First-principles data

Measurements on AgAlTe2 (I-42d) find a band gap of 2.35 eV.
Q: What does hybrid DFT (HSE06) give for silver aluminum ditelluride (Pmn21)?
A: The calculated Eg is 0.65 eV.

Q: What does DFT (LDA) give for CsAlC2O6 (R-3)?
A: The calculated Eg is 4.51 eV.

Q: What does mTASK give for GeSi7 (P-43m) (uniaxially strained by -1.2% along [111])?
A: The calculated Eg is 0.92 eV.

Task: estimate the HSE12s result for Rb2AuI (P4/mmm).
Answer: calculated Eg 1.74 eV